Calculated properties

At the rVV10 level, TiW in Imma shows a calculated band gap of 0.00 eV.

At the r²SCAN level, LiNbO2 in P63/mmc shows a volume of 9.5 Å³/atom. In the lab, it shows a volume of 9.66 Å³/atom (diffraction).

At the HSE level, SnSi₄GeC₄ in Cm shows a calculated band gap of 0.00 eV.

At the GGA-PBEsol level, CdHg₃SSe₂Te in Cm shows a shear modulus (Hill average) of 14.66 GPa, a Young's modulus (Hill average) of 40.11 GPa, a highest zone-centre vibration of the computed cell of 256.4 cm⁻¹, an energy of mixing from Cd4SSe2Te and Hg4SSe2Te in the I-42m structure of 2.875 meV/atom, a Poisson's ratio (Hill average) of 0.368 and a longitudinal speed of sound in a polycrystal of 3.086 km/s.

According to HSE, In₆Al₂P₅As₃ in Cm has a mean electron mass of 0.09 m_e.

At the r2SCAN+D3(BJ) level, Nb4Se3S5 in Cm shows a density of states within about 0.4 eV of the Fermi level of 0.518 states/eV per atom, a highest zone-centre vibration of the computed cell of 378.2 cm⁻¹ and an energy of mixing from NbSe2 and NbS2 in the P-3m1 structure of -0.002 meV/atom.

According to GGA-PBEsol, K₃NaW₂O₈ in P3̄m1 has a volume of 17.2 Å³/atom. In the lab, K3NaW2O8 (C2/c) shows a volume of 17.39 Å³/atom (293 K, diffraction).

According to PET-MAD-S 1.6+D3(BJ) (machine-learned potential), Al₃P₂As in P6₃mc (remark: without LO-TO splitting) has a top optical phonon of 484 cm-1.

According to r²SCAN, GeSi₂C₂Sn in P3m1 ([11̄00], [112̄0] shear strain component = +3.6%) has a mean distance to the nearest neighbour of 2.045 Å, a shortest distance from Sn to its first shell of neighbours of 2.153 Å and a longest distance from Sn to its first shell of neighbours of 2.218 Å.

At the LDA level, B27-titanium monoboride shows a density of states within about 0.2 eV of the Fermi level of 0.523 states/eV per atom.

At the PET-MAD-S 1.6 (machine-learned potential) level, PNO in I2₁2₁2₁ (+1% isotropic strain within the (010) plane) shows an energy relative to the unstrained cell of 1.633 meV/atom and a mean in-plane stress, positive in tension of 1.976 GPa.

At the GGA-PBEsol level, ZrAg₅ in Cmmm shows a density of states within about 0.2 eV of the Fermi level of 0.718 states/eV per atom, a shear modulus (Hill average) of 31.17 GPa, a Young's modulus (Hill average) of 86.01 GPa, a Poisson's ratio (Hill average) of 0.380, a longitudinal speed of sound in a polycrystal of 4.023 km/s and a transverse speed of sound in a polycrystal of 1.772 km/s.

According to HSE, BaAgP in P6₃/mmc has a calculated band gap of 0.77 eV.

According to MACE-MPA-0 (machine-learned potential), W2Mn3CoGa2 in I4mm has an elastic Debye temperature of 356.3 K.

According to LDA, Pb₄Cd₂Se₅S in C2/m (remark: doubtful: it includes the strain energy of another functional's geometry) has an energy of mixing from Pb2CdS3 and Pb2CdSe3 in the Immm structure of 3.067 meV/atom.

At the GGA-PBEsol level, ordered MnAl₁.₅In₀.₅ in Fmmm shows a bulk modulus of 104 GPa.

At the Hartree-Fock level, TaNbAsP in Pc (+1.5% isotropic strain within the (010) plane) shows an energy relative to the unstrained cell of 9.963 meV/atom and a mean in-plane stress, positive in tension of 6.033 GPa.

At the GGA-PBEsol level, Pb₃ZnSTe₃ in Amm2 shows a bulk modulus of 36 GPa.

According to r2SCAN+rVV10, BiSbSe2Te in P21/m has a hole mass (harmonic mean over directions) of 0.328 m_e.

According to r2SCAN+D3(BJ), LiHgBr3 in C2/m has a mean distance from the Br site to its first shell of neighbours of 2.663 Å.

At the r²SCAN level, Sc2InAl2N5 in C2/m shows a lattice constant a of 10.15 Å, a lattice constant b of 3.106 Å, a lattice constant c of 7.624 Å, a density of 5.223 g/cm³, a mean distance to the nearest neighbour of 2.094 Å and a β of the conventional cell of 119.6 °.

According to r²SCAN, In₃P₂As in P3̄m1 (-0.5% uniaxial deformation along [0001]) has a volume of 21.4 Å³/atom.

According to LDA, cubic antiperovskite Ca₃SnO (+1.5% isotropic strain within the (110) plane) has a lowest optical phonon at the zone centre (negative if imaginary) of 107.5 cm⁻¹.

According to GGA-PBEsol, Mg3CdS4 in P-43m (-1.5% uniaxial strain along [001]) has a lowest optical phonon at the zone centre (negative if imaginary) of 77.30 cm⁻¹, a mean lattice thermal conductivity at 300 K of 10.18 W/(m K), a lattice thermal conductivity across the c axis at 300 K of 10.22 W/(m K), a lattice thermal conductivity along the c axis at 300 K of 10.09 W/(m K) and a mean lattice thermal conductivity at 300 K with a single isotope of each element of 10.46 W/(m K).